Computed values

| Compound | Space group | Case | measured | Method | Remark | Result |
|---|---|---|---|---|---|---|
| bismuth oxysulphide | R-3m, no. 166 | - | - | PBE+D3 | - | volume 19.8 Å³ per atom |
| AsIn<sub>3</sub>P<sub>2</sub> | Imm2, no. 44 | - | - | PBEsol+D3 | - | hole mass (harmonic mean over directions) 0.072 m_e; shear modulus (Hill average) 29.18 GPa; Young's modulus (Hill average) 76.04 GPa; Poisson's ratio (Hill average) 0.303; Vickers hardness (empirical estimate) 4.407 GPa |
| BiGeS<sub>4</sub>Sb | I-4m2, no. 119 | - | - | GGA-PBEsol | - | formation energy -0.22 eV per atom |
| AgP<sub>2</sub>YZn | P3m1, no. 156 | in the unit cell of LaAgZnP<sub>2</sub> | - | GGA-PBEsol | - | bulk modulus 66 GPa |
| Cr<sub>2</sub>K<sub>3</sub>NaO<sub>8</sub> | P-3m1, no. 164 | 1.5 GPa | - | PET-OMAD-S (machine-learned potential) | - | lowest optical phonon at the zone centre (negative if imaginary) 23.44 cm⁻¹ |
| CPbSiSn | P3m1, no. 156 | - | - | r2SCAN meta-GGA | doubtful | density of states within about 0.2 eV of the Fermi level 0.280 states/eV per atom |
| tetragonal rutile stannic oxide | - | strained +1.12% in shear between [100] and [001] | unstrained SnO2 (P42/mnm): electron mass = 0.3 m_e (density-of-states) | GGA-PBEsol | - | electron effective mass 0.18 electron masses |
| Hf<sub>2</sub>Si<sub>4</sub>TiZr | Pm, no. 6 | +1.6% biaxial strain parallel to (010), zero out-of-plane strain | - | GGA-PBE | - | density of states within about 0.2 eV of the Fermi level 0.285 states/eV per atom; energy relative to the unstrained cell 8.797 meV/atom; mean in-plane stress, positive in tension 5.113 GPa |
| Ge<sub>2</sub>SbScSe<sub>5</sub> | P3m1, no. 156 | - | - | revPBE | - | hole mass (harmonic mean over directions) 0.712 m_e |
| AsInPTl | Pmm2, no. 25 | - | - | r2SCAN meta-GGA | - | volume 27.9 Å³ per atom |
| Bi<sub>7</sub>Cs<sub>3</sub>Se<sub>12</sub> | Cm, no. 8 | +2% [100] uniaxial strain | - | GGA-PBE | - | electron effective mass 0.22 electron masses |
| CdMg<sub>2</sub>O<sub>6</sub>Zn<sub>3</sub> | Cm, no. 8 | - | - | r2SCAN+D3(BJ) | doubtful: it includes the strain energy of another functional's geometry | formation energy -1.97 eV per atom |
| PtNiSi2 | Pmc21 | +2.4% biaxial strain in the (010) plane | - | RPBE | doubtful: the average over energy may be far from the value at the Fermi level itself, and can even change the other way | density of states within about 0.4 eV of the Fermi level 0.278 states/eV per atom |
| MoN<sub>4</sub>WZr<sub>2</sub> | Cm, no. 8 | -0.5% biaxial strain parallel to (001) | - | r2SCAN meta-GGA | - | longest distance from Zr to its first shell of neighbours 2.314 Å; strain normal to the (001) plane 0.325 % |
| Au<sub>2</sub>P<sub>2</sub>Pb | Cmcm, no. 63 | - | - | GGA-PBE | - | density of states within about 0.2 eV of the Fermi level 0.333 states/eV per atom |
| SnTe | Fm-3m | on the lattice of GeTe | - | GGA-PBEsol | doubtful | density of states within about 0.2 eV of the Fermi level 0.132 states/eV per atom |
| Al<sub>2</sub>AsSb | F-43m, no. 216 | - | - | LAK | - | calculated band gap 1.20 eV |
| iron platinum | R-3m, no. 166 | - | FePt (L1_0, P4/mmm): saturation moment per atom = 1.7 μB (approximate value, magnetometry) | MS2 | - | magnetic moment 1.61 μB per atom |
| Al<sub>2</sub>LaO<sub>6</sub>Sc | Imm2, no. 44 | 3 GPa | - | GGA-PBEsol | - | lattice constant a 5.264 Å; lattice constant b 7.357 Å; lattice constant c 5.196 Å; density 5.509 g/cm³; mean distance to the nearest neighbour 1.948 Å; shortest distance from O to its first shell of neighbours 1.863 Å |
| NbS<sub>8</sub>Ta<sub>2</sub>W | P-1, no. 2 | - | - | GGA-PBE | doubtful: it relaxed to a cell whose proportions differ from the given one's by over 8% | formation energy -0.81 eV per atom |
| 2H-carborundum | P6<sub>3</sub>mc, no. 186 | +3% biaxial strain parallel to (0001) | unstrained SiC (P63mc): volume = 10.34 Å³/atom (diffraction) | PET-OMAD-S (machine-learned potential) | - | volume 10.9 Å³ per atom |
| CuAu-ordered GaInSb<sub>2</sub> | - | - | - | GGA-PBE | - | density 5.353 g/cm³; mean distance to the nearest neighbour 2.753 Å; lattice constant a 4.539 Å; lattice constant c 6.443 Å; shortest distance from Ga to another atom 2.722 Å |
| Ni<sub>2</sub>SSe | P-6m2, no. 187 | +2% [1-100] uniaxial strain | - | GGA-PBE | - | volume 14.5 Å³ per atom |
| 2H delafossite copper(I) gallium oxide | - | - | CuGaO2 (phase not stated): optical gap = 3.6 eV (direct absorption edge, at F and L points) | GW (G0W0 from PBE) | - | calculated band gap 1.90 eV |
| CoNi<sub>3</sub>Si<sub>8</sub> | C2/m, no. 12 | +1.5% biaxial strain parallel to (010), zero out-of-plane strain | - | MACE-MPA-0 (machine-learned potential) | - | energy relative to the unstrained cell 6.869 meV/atom; mean in-plane stress, positive in tension 5.210 GPa |
| CsCl-type CuZr | - | +1% [110] uniaxial strain | - | PBE+rVV10L | - | density of states within about 0.2 eV of the Fermi level 1.359 states/eV per atom; mean Fermi velocity 2.978 10⁵ m/s |
| CdCu<sub>5</sub>O<sub>6</sub> | Cm, no. 8 | - | - | MACE-MPA-0 (machine-learned potential) | - | formation energy -0.63 eV per atom |
| perovskite-type rubidium niobate | Amm2, no. 38 | -1.5% biaxial strain parallel to (001) | - | GGA-PBE | - | calculated band gap 2.90 eV |
| HfZrTi2O8 | Cmm2 | +0.5% uniaxial strain along [100] | - | PET-MAD-S 1.6 (machine-learned potential) | without LO-TO splitting | highest zone-center phonon 791 cm⁻¹ |
| FeNi<sub>3</sub> | R-3m, no. 166 | - | FeNi3 (Pm-3m): volume = 11.14 Å³/atom (diffraction) | PET-OMat-S (machine-learned potential) | - | volume 11.0 Å³ per atom |
| Cs2O6IBr | Cm | -2% biaxial strain in the (001) plane | - | GGA-PBEsol | - | longest distance from O to its first shell of neighbours 1.836 Å; strain normal to the (001) plane 2.103 % |
| Ir<sub>3</sub>O<sub>8</sub>Ru | R-3, no. 148 | +2% biaxial strain parallel to (11-20) | - | GGA-PBE | doubtful | density of states within about 0.4 eV of the Fermi level 0.622 states/eV per atom |